Computed values

compound; space group; case; functional; remark; result; experiment
InGa3Sb3As; R3m, #160; ε_[11-20] = -1%, uniaxial; DFT-r2SCAN; -; "lattice constant a 4.335 Å; lattice constant c 42.47 Å; density 5.545 g/cm³; mean distance to the nearest neighbour 2.598 Å; shortest distance from Ga to its first shell of neighbours 2.456 Å; longest distance from Ga to its first shell of neighbours 2.655 Å"; -
Ag2SiS3; P2_1/c, #14; ε_[010] = +2%, uniaxial; DFT-r2SCAN; -; "lattice constant a 6.578 Å; lattice constant b 6.782 Å; lattice constant c 13.14 Å; density 4.371 g/cm³; mean distance to the nearest neighbour 2.261 Å; shortest distance from Si to its first shell of neighbours 2.093 Å"; unstrained Ag2SiS3 (monoclinic, P21/c): density = 4.3988 g/cm³ (calculated from X-ray cell)
Ga4Se3S; P63mc; at 3 GPa; HSE06+D3; -; "lattice constant a 3.660 Å; lattice constant c 30.55 Å; density 5.134 g/cm³; mean distance to the nearest neighbour 2.400 Å; shortest distance from Ga to its first shell of neighbours 2.342 Å; longest distance from Ga to its first shell of neighbours 2.423 Å"; -
MnN; I4/mmm, #139; biaxial ε_∥ = +2%, (001) plane; DFT-PBEsol; -; "lattice constant a 2.962 Å; lattice constant c 4.007 Å; density 6.514 g/cm³; mean distance to the nearest neighbour 2.003 Å; shortest distance from N to its first shell of neighbours 2.003 Å; longest distance from N to its first shell of neighbours 2.094 Å"; unstrained MnN (I4/mmm): a = 2.994, c = 4.175 Å (synchrotron powder X-ray diffraction)
MgCdHg2Se4; P3m1, #156; -; DFT-r2SCAN; -; "lattice constant a 4.332 Å; lattice constant c 28.20 Å; density 6.189 g/cm³; mean distance to the nearest neighbour 2.639 Å; shortest distance from Mg to its first shell of neighbours 2.577 Å; longest distance from Mg to its first shell of neighbours 2.609 Å"; -
AsCl3; R-3, #148; pressurized to 6 GPa; HSE06+D3; -; "lattice constant a 5.976 Å; lattice constant c 17.43 Å; density 3.350 g/cm³; mean distance to the nearest neighbour 2.203 Å; shortest distance from Cl to its first shell of neighbours 2.203 Å; longest distance from Cl to its first shell of neighbours 2.203 Å"; -
hexagonal CaH2; -; initial space group P63/mmc; DFT-HSE06; -; "lattice constant a 3.808 Å; lattice constant c 5.349 Å; density 2.081 g/cm³; mean distance to the nearest neighbour 2.323 Å; shortest distance from Ca to another atom 2.199 Å"; CaH2 (distorted PbCl2 type, Pnma): density = 1.9 g/cm³
Ag3HfF7; Cm; -1.2% uniaxial strain along [100]; DFT-r2SCAN; -; "lattice constant a 7.622 Å; lattice constant b 7.600 Å; lattice constant c 6.217 Å; density 6.717 g/cm³; mean distance to the nearest neighbour 2.127 Å; shortest distance from Ag to its first shell of neighbours 2.270 Å"; -
TaCo5Al4; P4/mmm, #123; pressurized to 3 GPa; DFT-r2SCAN; -; "lattice constant a 2.782 Å; lattice constant c 14.97 Å; density 8.365 g/cm³; mean distance to the nearest neighbour 2.442 Å; shortest distance from Al to its first shell of neighbours 2.415 Å; longest distance from Al to its first shell of neighbours 2.449 Å"; -
BF2; P2_1/c, #14; -; r²SCAN+rVV10; doubtful: two programs disagree under rev-vdW-DF2; "lattice constant a 4.597 Å; lattice constant b 6.219 Å; lattice constant c 6.188 Å"; a = 4.826 Å (single crystal, single-crystal X-ray diffraction, on the paper's own axes)
TiNbO4; I-4m2, #119; -; DFT-r2SCAN; -; "lattice constant a 3.906 Å; lattice constant c 9.758 Å; density 4.569 g/cm³; mean distance to the nearest neighbour 1.997 Å"; -
Ba3ZnSe4; R-3c, #167; ε_[0001] = +0.8%, uniaxial; DFT-r2SCAN; -; "lattice constant a 9.580 Å; lattice constant c 19.88 Å; density 5.002 g/cm³; mean distance to the nearest neighbour 2.856 Å; shortest distance from Ba to its first shell of neighbours 3.355 Å; longest distance from Ba to its first shell of neighbours 3.399 Å"; -
NaBa2O6Br; Fm-3m, #225; -; DFT-PBEsol; -; "lattice constant a 8.152 Å; density 5.806 g/cm³; mean distance to the nearest neighbour 2.068 Å"; -
Ti5CrMn6; Immm, #71; ε_[010] = +1.5%, uniaxial; DFT-r2SCAN; -; "lattice constant a 4.139 Å; lattice constant b 5.958 Å; lattice constant c 12.36 Å; density 6.764 g/cm³; mean distance to the nearest neighbour 2.499 Å; shortest distance from Ti to its first shell of neighbours 2.498 Å"; -
K3Nb2S11; C2/c, #15; -; DFT-PBEsol; -; "lattice constant a 35.28 Å; lattice constant b 7.863 Å; lattice constant c 12.10 Å; density 2.636 g/cm³; mean distance to the nearest neighbour 2.333 Å; β of the conventional cell 100.2 °"; a = 35.634, b = 7.845, c = 12.15 Å (single crystal, 200 K, single-crystal X-ray diffraction, on the paper's own axes)
r-TiAl2; -; pressurized to 15 GPa; DFT-r2SCAN; -; "lattice constant a 3.813 Å; lattice constant c 23.35 Å; density 3.985 g/cm³; mean distance to the nearest neighbour 2.642 Å; shortest distance from Ti to its first shell of neighbours 2.640 Å; longest distance from Ti to its first shell of neighbours 2.896 Å"; "TiAl2 (HfGa2 type, I41/amd) at ambient pressure: a = 3.976, c = 24.36 Å; TiAl2 (I41/amd) at ambient pressure: density = 3.512 g/cm³ (X-ray density)"